C10H4Cl4N2O2 (C2/c): calculated and measured properties

Volume. Experiment gives 13.57 Å³/atom (173 K, diffraction). Calculations give 13.06 Å³/atom with r2SCAN+rVV10, 12.03 Å³/atom with LDA, 13.16 Å³/atom with rVV10 and 13.35 Å³/atom with r2SCAN+D3(BJ).